Computed values

Na2MnV3O8 (R3c) / PBE+U / lattice parameter a 6.039 Å / c-axis length 32.01 Å
MnCoAs (P4/nmm) / LDA / lattice parameter a 3.516 Å / c-axis length 5.845 Å / ρ_calc 8.679 g/cm³ / mean nearest-neighbor separation 2.323 Å
ZrVP (Pnma), (100)-plane biaxial strain: -0.5% / r2SCAN / lattice parameter a 6.633 Å / b lattice parameter 3.498 Å / c-axis length 7.856 Å / ρ_calc 6.309 g/cm³ / mean nearest-neighbor separation 2.511 Å / minimum first-shell distance around V 2.433 Å; vs lab value: ZrVP (Pnma): a = 6.602, b = 3.538, c = 7.908 Å (diffraction, on the paper's own axes)
Sc3In2N5 (R-3m), +2% uniaxial strain along [0001] / PBEsol / lattice parameter a 3.210 Å / c-axis length 39.96 Å / ρ_calc 6.072 g/cm³ / mean nearest-neighbor separation 2.271 Å / minimum first-shell distance around In 2.316 Å / largest In–ligand distance in the first coordination shell 2.320 Å
GaB5N6 (P-62m), (11-20)-plane biaxial strain: -0.8% / r2SCAN+D3(BJ) / lattice parameter a 4.508 Å / c-axis length 6.399 Å / ρ_calc 3.048 g/cm³ / mean nearest-neighbor separation 1.480 Å / minimum first-shell distance around Ga 1.752 Å / largest Ga–ligand distance in the first coordination shell 1.753 Å
MnCoSn2O6 (R3), (0001)-plane biaxial strain: +3% / PBE (remark: not the ground state) / lattice parameter a 5.550 Å / c-axis length 13.83 Å / ρ_calc 6.040 g/cm³ / mean nearest-neighbor separation 2.104 Å / minimum first-shell distance around O 2.097 Å / largest O–ligand distance in the first coordination shell 2.410 Å
Fe6ZnSi (P2/m) / PBE / lattice parameter a 2.518 Å / b lattice parameter 7.744 Å / c-axis length 4.971 Å / ρ_calc 7.543 g/cm³ / mean nearest-neighbor separation 2.439 Å / lattice angle β of the conventional cell 103.3 deg
β-Sn (I41/amd), +1.5% biaxial strain in the (001) plane / PBE / lattice parameter a 6.021 Å / c-axis length 3.193 Å / ρ_calc 6.813 g/cm³ / mean nearest-neighbor separation 3.114 Å / minimum first-shell distance around Sn 3.114 Å / largest Sn–ligand distance in the first coordination shell 3.193 Å; vs lab value: unstrained Sn (white tin, I41/amd): density = 7.29 g/cm³ (288 K); unstrained Sn (β, I41/amd): a = 5.83 Å
Ge4SSe3 (Pmm2), 1.5 GPa / rev-vdW-DF2 / lattice parameter a 3.948 Å / b lattice parameter 3.979 Å / c-axis length 10.99 Å / ρ_calc 5.379 g/cm³ / mean nearest-neighbor separation 2.493 Å / minimum first-shell distance around Ge 2.378 Å
Sr2AlTaO6 (P4/mmm) / r2SCAN / lattice parameter a 3.932 Å / c-axis length 7.813 Å / ρ_calc 6.588 g/cm³ / mean nearest-neighbor separation 2.084 Å / minimum first-shell distance around Ta 1.962 Å / largest Ta–ligand distance in the first coordination shell 1.966 Å
K2SbNbO6 (P4/mmm) / PBEsol / lattice parameter a 3.986 Å / c-axis length 7.937 Å / ρ_calc 5.121 g/cm³ / mean nearest-neighbor separation 2.152 Å / minimum first-shell distance around O 1.979 Å / largest O–ligand distance in the first coordination shell 1.993 Å
WMoSe4 (Pmmn), uniaxial [010] strain of -1% / PBE+D3(BJ) / lattice parameter a 3.281 Å / b lattice parameter 12.63 Å / c-axis length 5.684 Å / ρ_calc 8.400 g/cm³ / mean nearest-neighbor separation 2.528 Å / minimum first-shell distance around Mo 2.527 Å
PbNiCl4 (C2/m), (100)-plane biaxial strain: -4.5% / rev-vdW-DF2 / lattice parameter a 11.84 Å / b lattice parameter 3.568 Å / c-axis length 6.723 Å / ρ_calc 4.889 g/cm³ / mean nearest-neighbor separation 2.484 Å / minimum first-shell distance around Ni 2.414 Å
CdHgAsI (R3m) / LDA / lattice parameter a 4.438 Å / c-axis length 22.24 Å / ρ_calc 6.759 g/cm³ / mean nearest-neighbor separation 2.634 Å / minimum first-shell distance around Cd 2.517 Å / largest Cd–ligand distance in the first coordination shell 2.517 Å
wurtzite ZnS (P6_3mc), uniaxial [11-20] strain of -3% / PBEsol / lattice parameter a 3.790 Å / c-axis length 6.245 Å / ρ_calc 4.258 g/cm³ / mean nearest-neighbor separation 2.307 Å / minimum first-shell distance around S 2.307 Å / largest S–ligand distance in the first coordination shell 2.318 Å; vs lab value: unstrained ZnS (wurtzite 2H, P63mc): a = 3.82, c = 6.26 Å (synthetic), density = 4.09 g/cm³ (X-ray density)
NiCuAl6 (P-6m2) / LDA / lattice parameter a 4.205 Å / c-axis length 7.586 Å / ρ_calc 4.061 g/cm³ / mean nearest-neighbor separation 2.445 Å / minimum first-shell distance around Ni 2.428 Å / largest Ni–ligand distance in the first coordination shell 2.758 Å
CuTlSe2 (I-42d), -0.75% biaxial strain in the (110) plane / PBEsol / lattice parameter a 5.845 Å / c-axis length 11.70 Å / ρ_calc 7.080 g/cm³ / mean nearest-neighbor separation 2.460 Å / minimum first-shell distance around Tl 2.702 Å / largest Tl–ligand distance in the first coordination shell 2.707 Å; vs lab value: unstrained CuTlSe2 (chalcopyrite, I-42d): a = 5.832, c = 11.63 Å; unstrained CuTlSe2 (chalcopyrite, L.T., I-42d): density = 7.11 g/cm³
Ti7NbN8 (C2/m), uniaxial [100] strain of +2% / PBEsol / lattice parameter a 20.03 Å / b lattice parameter 2.970 Å / c-axis length 5.151 Å / ρ_calc 5.878 g/cm³ / mean nearest-neighbor separation 2.107 Å / minimum first-shell distance around N 2.089 Å
A15 Mo3Al (Pm-3n) / r2SCAN / lattice parameter a 4.950 Å / ρ_calc 8.619 g/cm³ / mean nearest-neighbor separation 2.548 Å / minimum first-shell distance around Al 2.767 Å / largest Al–ligand distance in the first coordination shell 2.767 Å; vs lab value: a = 4.95 Å (A15), density = 8.619 g/cm³ (X-ray)
rhombohedral BiAlO3 (R3c) / PBEsol / lattice parameter a 5.374 Å / c-axis length 13.30 Å / ρ_calc 8.507 g/cm³ / mean nearest-neighbor separation 1.974 Å / minimum first-shell distance around Al 1.886 Å / largest Al–ligand distance in the first coordination shell 1.971 Å; vs lab value: a = 5.375, c = 13.391 Å (powder), density = 8.201 g/cm³ (perovskite, from unit-cell volume)
Gd2SiWO8 (I-4), 2 GPa / PBEsol / lattice parameter a 5.060 Å / c-axis length 10.98 Å / ρ_calc 7.731 g/cm³ / mean nearest-neighbor separation 1.831 Å / minimum first-shell distance around Gd 2.300 Å / largest Gd–ligand distance in the first coordination shell 2.440 Å
alpha-HGaO2 (Pnma) / PBEsol / lattice parameter a 9.800 Å / b lattice parameter 2.975 Å / c-axis length 4.472 Å / ρ_calc 5.232 g/cm³ / mean nearest-neighbor separation 1.387 Å / minimum first-shell distance around H 1.043 Å; vs lab value: a = 9.779, b = 2.966, c = 4.516 Å (diffraction, on the paper's own axes), density = 5.2 g/cm³ (orthorhombic)
ZrSnO4 (Cmmm) / PBEsol / lattice parameter a 6.801 Å / b lattice parameter 6.866 Å / c-axis length 3.212 Å / ρ_calc 6.066 g/cm³ / mean nearest-neighbor separation 2.078 Å / minimum first-shell distance around Sn 2.072 Å
FePtPdNi (Cmmm), -0.75% biaxial strain in the (001) plane / PBE / lattice parameter a 7.443 Å / b lattice parameter 10.74 Å / c-axis length 2.718 Å / ρ_calc 12.72 g/cm³ / mean nearest-neighbor separation 2.590 Å / minimum first-shell distance around Ni 2.541 Å
MnZnO2 (P3m1), +1.6% uniaxial strain along [1-100] / PBEsol (remark: not the ground state) / lattice parameter a 3.334 Å / c-axis length 10.56 Å / ρ_calc 5.034 g/cm³ / mean nearest-neighbor separation 2.007 Å / minimum first-shell distance around O 1.987 Å / largest O–ligand distance in the first coordination shell 2.049 Å
C40 VSi2 (P6422), -4.5% uniaxial strain along [11-20] / PBE / lattice parameter a 4.542 Å / c-axis length 6.407 Å / ρ_calc 4.792 g/cm³ / mean nearest-neighbor separation 2.486 Å / minimum first-shell distance around V 2.500 Å / largest V–ligand distance in the first coordination shell 2.695 Å; vs lab value: unstrained VSi2 (C40, P6222): a = 4.58, c = 6.37 Å; unstrained VSi2 (CrSi2 type, P6222): density = 4.71 g/cm³ (X-ray density)
B5N4P (R3m) / PBE / lattice parameter a 2.681 Å / c-axis length 33.62 Å / ρ_calc 3.357 g/cm³ / mean nearest-neighbor separation 1.595 Å / minimum first-shell distance around N 1.556 Å / largest N–ligand distance in the first coordination shell 1.631 Å
zincblende SiGe (F-43m), 4 GPa / PBEsol / lattice parameter a 5.476 Å / ρ_calc 4.075 g/cm³ / mean nearest-neighbor separation 2.371 Å / average nearest-neighbor distance at the 4-coordinate Si site 2.371 Å
CsSnCl2Br (P4/mmm), (001)-plane biaxial strain: +3% / r2SCAN / lattice parameter a 5.736 Å / c-axis length 5.808 Å / ρ_calc 3.497 g/cm³ / mean nearest-neighbor separation 3.113 Å / minimum first-shell distance around Br 2.904 Å / largest Br–ligand distance in the first coordination shell 2.904 Å
Sr3As4 (Fdd2) / PBEsol / lattice parameter a 14.73 Å / b lattice parameter 17.78 Å / c-axis length 5.939 Å / ρ_calc 4.805 g/cm³ / mean nearest-neighbor separation 2.763 Å; vs lab value: a = 14.84, b = 17.89, c = 5.97 Å (diffraction, on the paper's own axes)
VMo3C2 (Pc), (001)-plane biaxial strain: -1% / PBEsol / lattice parameter a 4.604 Å / b lattice parameter 5.887 Å / c-axis length 5.175 Å / ρ_calc 8.590 g/cm³ / mean nearest-neighbor separation 2.046 Å / minimum first-shell distance around Mo 2.065 Å
CSi7 (R3), (0001)-plane biaxial strain: +1.6% / PBEsol / lattice parameter a 8.891 Å / c-axis length 5.580 Å / ρ_calc 2.720 g/cm³ / mean nearest-neighbor separation 2.095 Å / minimum first-shell distance around C 1.907 Å / largest C–ligand distance in the first coordination shell 2.002 Å